Calculated properties

formula, symmetry, case, functional, remark, result, experimental value
beta-silicon nitride, -, "Oᵢ, charge -1, spin 1/2, about Cs symmetry, nucleus: Si with 4 N at 1.74 Å, 3.06 Å from the atom with the most spin", PBEsol on HSE06 geometries, this charge is never the stable one, integrated spin magnetization in the atom's Voronoi volume 0.000 electrons, -
alpha-alumina, -, "Zn_Al, charge 0, spin 1/2, about C1 symmetry, nucleus: O with 4 Al at 1.86 to 1.99 Å, 2.65 Å from the atom with the most spin", PBEsol on HSE06 geometries, not a gapped ground state in this method, ¹⁷O isotropic hyperfine coupling constant -2.90 MHz; b(¹⁷O) in A∥ = a + 2b -6.72 MHz; ¹⁷O quadrupolar coupling constant CQ 1.67 MHz; integrated spin magnetization in the atom's Voronoi volume 0.042 electrons, -
monoclinic ZrO2, P21/c, "interstitial O next to interstitial O, in its lowest form at each charge", DD-r²SCAN, the supercell may bias an open shell's anisotropy; not checked against measurements, "biaxial strain coefficient of the formation energy ((001) plane, tensile strain positive) in charge state +1, Fermi energy at the valence-band maximum -72 meV/%; strain derivative of the defect formation energy under uniaxial tension along [100], charge state +1, Fermi level at the VBM -14 meV/%", -
YAu₂, I4/mmm, -, RPBE, not checked against measurements, G/A (ballistic) across (001) 0.491 ×10¹⁵ S/m²; G/A (ballistic) across (100) 0.430 ×10¹⁵ S/m²; G/A (ballistic) across (110) 0.444 ×10¹⁵ S/m²; G/A (ballistic) across (101) 0.452 ×10¹⁵ S/m²; G/A (ballistic) across (111) 0.450 ×10¹⁵ S/m²; direction-averaged specific Sharvin conductance 0.466 ×10¹⁵ S/m², -
Si surface vacancy on Mn₅Si₃-structured Ti₅Si₃(0001) with mixed Si–Ti termination, -, "ideal cut, lowest-energy termination", RPBE, the same calculation in r2SCAN missed its lab check on pure metals' adatoms; uses lower magnetic states in which it wasn't relaxed, "migration energy barrier 2.23 eV; total activation energy of diffusion (E_form + E_mig), stoichiometric crystal at 300 °C 2.76 eV", -
O vacancy occupied by a single H atom in amorphous In-Ga-Zn-O (In:Ga:Zn = 3:1:1), -, "charge +1, with H bonded to Zn at 1.86 Å, In at 1.97 Å, and 2.81 Å from the nearest O", r2SCAN, a learned potential made the glass; this method's wavenumbers just missed their lab check, ω_max of H (harmonic) 1110 cm⁻¹; H Bader charge -0.46 e, -
NiAl (nickel monoaluminide), Pm3̄m, (110) face, rev-vdW-DF2, not checked against measurements, vacuum work function 4.90 eV, "work function 4.81 eV (CsCl structure (B2), (110) face, photoemission low-energy cutoff)"
Ge (germanium), Fd3̄m, "Ge recoil, bonded to 4 Ge, 144-atom cell at 0 K, kicked along [-1 -0.48 0.9], 16° from pointing at a bonded neighbour, on a line that passes 0.7 Å from the Ge atom 2.4 Å ahead", r²SCAN molecular dynamics, -, maximum PKA displacement at a recoil energy of 6.91 eV 0.88 Å; maximum PKA displacement at a recoil energy of 8.29 eV 0.96 Å; maximum PKA displacement at a recoil energy of 9.95 eV 1.16 Å; maximum PKA displacement at a recoil energy of 11.9 eV 1.53 Å; maximum PKA displacement at a recoil energy of 13.1 eV 2.19 Å; maximum PKA displacement at a recoil energy of 14.3 eV 2.07 Å, -
gas-phase reaction Ga(OtBu)3 + H2O → Ga(OH)(OtBu)2 + tBuOH, -, -, PBE0-D3(BJ), -, magnitude of the imaginary vibrational frequency at the first-order saddle point 1022 cm⁻¹; d(O-H) of the breaking bond in the transition state 1.213 Å; d(Ga-O) of the breaking bond in the transition state 1.933 Å; length of the incipient O-H bond at the first-order saddle point 1.229 Å; length of the incipient Ga-O bond at the first-order saddle point 1.964 Å, -
wurtzite aluminum nitride, -, "B_N, charge -2, no free-carrier scattering, 1e20 defects/cm³, averaged over directions", HSE06 (partly with r²SCAN force constants) + T-matrix and Boltzmann transport, the same calculation in r2SCAN missed its lab check on dopants that give free carriers; the defect's scattering is probably a little low; the change in the bonds probably reaches beyond the atoms calculated, lattice thermal conductivity at 300 K with a boundary scattering length of 20 nm 29.9 W/m-K; lattice thermal conductivity at 300 K with a boundary scattering length of 100 nm 66.1 W/m-K; lattice thermal conductivity at 300 K with a boundary scattering length of 1000 nm 118 W/m-K, -
reaction NiCp2(g) + 2 SiH4(g) → NiSi2(s) + 2 CpH(g) + 3 H2(g), -, -, optB88-vdW//rev-vdW-DF2, "this method missed its lab check, putting depositions too far uphill", "electronic reaction energy ΔEr -2.04 eV; thermodynamic driving force as ΔG of reaction at 200 °C, each gas at 1 bar -3.06 eV; thermodynamic driving force as ΔG of reaction at 300 °C, each gas at 1 bar -3.27 eV; thermodynamic driving force as ΔG of reaction at 400 °C, each gas at 1 bar -3.49 eV", -
WS₂ monolayer on a polar CuInP₂S₆ monolayer, -, "2×2 on 1×1 cells, the polar layer strained to fit, the polar layer's dipole towards WS2, which lies on its side with the Cu", rev-vdW-DF2 with spin-orbit coupling, not checked against measurements, "valence band maximum relative to the vacuum above (at K in the supercell's folded zone) -5.733 eV; VBM weight on layer 1 from the bottom 0.00 %; VBM weight on layer 2 from the bottom 100 %; conduction band edge position at the folded-zone centre, referred to the vacuum above the upper surface -4.842 eV; layer-projected weight of the conduction band minimum (CBM) on layer 1 from the bottom 93 %; layer-projected weight of the conduction band minimum (CBM) on layer 2 from the bottom 7 %", -
isolated I⁰–Bi⁰ atom pair, -, "lowest electronic state found, positive if the Bi end is positive", scalar-relativistic r²SCAN, -, dipole moment with the atoms 0.4 Å apart -1.03 D; dipole moment with the atoms 0.45 Å apart -1.06 D; dipole moment with the atoms 0.5 Å apart -0.56 D; dipole moment with the atoms 0.6 Å apart -0.80 D; dipole moment with the atoms 0.7 Å apart 0.61 D; dipole moment with the atoms 0.8 Å apart -0.67 D, -
baddeleyite-type hafnium oxide, -, "Fᵢ–Al_Hf center, charge -1, spin 1/2, about C1 symmetry, nucleus: Hf with 7 O at 2.08 to 2.28 Å and 1 F at 2.12 Å, 2.19 Å from the atom with the most spin", DD-PBE0 on HSE06 geometries, this charge is never the stable one, integrated spin magnetization in the atom's Voronoi volume -0.013 electrons, -
H₂O₂ on unpassivated NiSi(010) in Pnma notation (short axis = b), -, "coverage 0.89 per nm², reacted: split into 2 × OH (on Si), 1 O-O bond opened", vdW-DF2, "not checked against measurements; the thin slab distorts; the surface is metastable, as it has a lower form; other products may be lower", "energy of reactive adsorption from the gas phase, negative for exothermic adsorption -5.89 eV", -
nitrogen-doped 3C-SiC (F-43m) with [N_Si] = 7.6×10²⁰ cm⁻³ (1.56% of that sublattice), -, "periodic array of neutral dopants, at the undoped r2SCAN lattice, site symmetry 3m, no spin-orbit coupling", LAK on r²SCAN geometries, not checked against measurements; one dopant per cell can't show mixed charge states, number of delocalized host-band carriers per dopant atom 0.00, -